First-principles data

Q: What does rVV10 give for rhombohedral InAl4AsSb4 in R3m ([11-20] axis strained uniaxially by -1.5%)?
A: The calculated energy gap is 0.00 eV.

Task: estimate the hybrid DFT (HSE06) result for HfNbTi2N2 in Pm.
Answer: average volume per atom 13.2 Å³ per atom

Q: What does PET-MAD-S 1.6 (machine-learned potential) give for ZnSnAs2 in R3m?
A: The formation energy is -0.23 eV per atom.
Experimentally, ZnSnAs2 (I-42d) has a formation enthalpy of -58.6 kJ/mol.

Q: What does PBEsol+DMFT give for tetragonal K2CrH5 in P4/mmm?
A: The long-time d-shell moment in the paramagnet (maximum over sites) is 3.322 Bohr magnetons and the largest instantaneous d-electron local moment is 3.494 Bohr magnetons.

Q: What does PET-MAD-S 1.6 (machine-learned potential) give for L12 Pt3Cd ((001) biaxial strain, ε = -0.8%)?
A: The E(ε) − E(0) is 1.098 meV/atom and the average in-plane normal stress (+ tensile, − compressive) is -1.405 GPa.

Q: What does AM05 give for C49 HfSi2?
A: The average DOS within approximately ±0.2 eV of the Fermi level is 0.230 states/eV per atom.

Q: What does r2SCAN+D3(BJ) give for tetragonal AuBS2 in I-42d?
A: The average volume per atom is 15.8 Å³ per atom.

Task: estimate the DFT-PBEsol result for tetragonal Hf4PtPd in P4/mmm.
Answer: frequency of the lowest Γ-point optical mode (negative values denote imaginary frequencies) 62.24 cm-1, phonon-limited basal-plane resistivity at 300 K 13.87 μΩ cm, c-axis ρe-ph at 300 K 17.84 μΩ cm, EPC constant λ 0.317 and conduction-electron mean free path at 300 K 9.144 nm

Q: What does hybrid DFT (HSE06) give for vacancy-ordered double perovskite Cs2TeBr6 (cell parameters taken from Cs2TeCl6)?
A: The calculated energy gap is 2.51 eV.
As measured, unstrained Cs2TeBr6 (Fm-3m) has an optical gap of 2.2 eV (optical).

Task: estimate the DFT-PBEsol result for orthorhombic Zr3TiN4O2 in Amm2 (remark: doubtful: it relaxed to a cell whose proportions differ from the given one's by over 8%).
Answer: bulk modulus B0 160 GPa

Q: What does PET-MAD-S 1.6 (machine-learned potential) give for CsKHgF6 in P3m1 (remark: without LO-TO splitting)?
A: The highest phonon wavenumber at q = 0 (without LO–TO splitting) is 471 cm-1.

Task: estimate the DFT (LDA) result for Zn3S2Se in R3m (+4.5% biaxial strain in the (0001) plane).
Answer: E(ε) − E(0) 34.47 meV/atom and average in-plane normal stress (+ tensile, − compressive) 5.753 GPa

Task: estimate the r2SCAN+SOC result for Hf3NbN4 in I4/mmm.
Answer: average DOS within approximately ±0.2 eV of the Fermi level 0.365 states/eV per atom

Task: estimate the hybrid DFT (HSE06) result for CaLaAu2As2 in P-3m1.
Answer: frequency of the lowest Γ-point optical mode (negative values denote imaginary frequencies) 55.05 cm-1

Task: estimate the BEEF-vdW result for rhombohedral H3SBr in R3m (remark: doubtful: it relaxed to a cell whose proportions differ from the given one's by over 8%).
Answer: average volume per atom 18.1 Å³ per atom

Q: What does MACE-MPA-0 (machine-learned potential) give for monoclinic SrP3 in C2/m?
A: The average volume per atom is 23.0 Å³ per atom.